{"compound": "Li4Sc2Al2Se3S5", "space_group": "P1", "method": "HSE06", "calculated minimum direct band gap [eV]": 3.850}
{"compound": "Ir2Sn2SeS", "space_group": "Pc", "system": "biaxially strained by +2.4% in the (010) plane", "method": "TPSSh", "calculated minimum direct band gap [eV]": 1.250}
{"compound": "Ga4Al2PSb5", "space_group": "R3", "method": "PBEsol", "remark": "doubtful: the gap is so narrow that the bands may be crossed or inverted", "calculated minimum direct band gap [eV]": 0.027}
{"compound": "C9H8ClNO3", "space_group": "P-1", "system": "P = 6 GPa", "method": "TASK", "calculated minimum direct band gap [eV]": 3.440}
{"compound": "Li3TaO4", "space_group": "Pmn21", "system": "at 7.5 GPa", "expt.": "Li3TaO4 (alloy, Fm-3m) at ambient pressure: smallest direct gap 4.95 eV (diffuse reflectance)", "method": "HSE06", "calculated minimum direct band gap [eV]": 5.664}
{"compound": "CH7N7O4", "space_group": "Pc", "system": "biaxially strained by -1% in the (001) plane", "method": "HISS", "calculated minimum direct band gap [eV]": 4.407}
{"compound": "argyrodite Li6PO5Br", "system": "biaxially strained by +1.5% in the (001) plane", "method": "DD-PBE0", "calculated minimum direct band gap [eV]": 8.580}
{"compound": "Zr3TiO8", "space_group": "I-42m", "system": "biaxially strained by +1.6% in the (001) plane", "method": "PBEsol", "calculated minimum direct band gap [eV]": 3.350}
{"compound": "Cd3HgSe4", "space_group": "Pmm2", "method": "r2SCANh", "calculated minimum direct band gap [eV]": 1.054}
{"compound": "C5H5N3O", "space_group": "P-1", "system": "P = 4 GPa", "method": "revPBE0", "calculated minimum direct band gap [eV]": 4.381}
{"compound": "Sc2S3", "space_group": "Fddd", "expt.": "band gap 2.8 eV", "method": "TASK", "calculated minimum direct band gap [eV]": 2.016}
{"compound": "Se", "space_group": "C2221", "system": "+0.5% uniaxial strain along [100]", "expt.": "unstrained Se (P3221): smallest direct gap 1.95 eV (at an unstated temperature)", "method": "evGW0@r2SCAN", "calculated minimum direct band gap [eV]": 2.246}
{"compound": "Mg4ZnSe2Te3", "space_group": "Cm", "method": "HSE06", "calculated minimum direct band gap [eV]": 2.511}
{"compound": "Hg2Mg3S4Se", "space_group": "I-4m2", "method": "sX-LDA", "calculated minimum direct band gap [eV]": 1.944}
{"compound": "Na2Li2HfS2O2", "space_group": "C2/m", "method": "HSE06", "calculated minimum direct band gap [eV]": 2.983}
{"compound": "vacancy-ordered double perovskite Rb2SeBr6", "system": "P = 8 GPa", "method": "r²SCAN", "calculated minimum direct band gap [eV]": 2.018}